{"compound": "HfWN2", "space_group": "P-6m2", "system": "P-6m2 order with 62% unlike pairs", "method": "PET-MAD-S 1.6 (machine-learned potential)", "atomic volume [Å3/atom]": 11}
{"compound": "CuAu-ordered InGaP2", "space_group": "P-4m2", "lab value": "InGaP2 (phase not stated): band gap = 1.83 eV (p-type layer in tandem cell)", "method": "r2SCAN meta-GGA", "calculated electronic band gap [eV]": 1.4}
{"compound": "Fe3Co2Ni", "space_group": "No. 123", "method": "r2SCAN meta-GGA", "a [Å]": 2.858, "lattice parameter c [Å]": 8.382, "mass density [g cm⁻³]": 8.346, "nearest-neighbor distance averaged over all atoms [Å]": 2.450, "shortest bond length from Co to its first coordination sphere [Å]": 2.444, "longest Co bond length in the first coordination shell [Å]": 2.858}
{"compound": "Rh2Ni3Al10", "space_group": "P4/mmm", "method": "revPBE", "DOS within ~0.4 eV of EF [states/eV per atom]": 0.415}
{"compound": "Sr2MgMoO6", "space_group": "No. 87", "system": "ε_[100] = -1.2%, uniaxial", "lab value": "unstrained Sr2MgMoO6 (P-1): volume = 12.29 Å³/atom (diffraction)", "method": "r²SCAN+D3(BJ)", "atomic volume [Å3/atom]": 12}
{"compound": "WMoS4", "system": "sheet, -0.5% biaxial strain in its plane", "method": "HSE06@PBE", "electron affinity χ [eV]": 3.7}
{"compound": "cubic antiperovskite Sr3NBi", "method": "DFT (PBEsol)", "min. optical phonon freq. at Γ (imag. as negative) [cm-1]": 68.96}
{"compound": "NaSe2NbO7", "space_group": "No. 63", "method": "HSE06 hybrid DFT", "calculated minimum direct band gap [eV]": 3.615}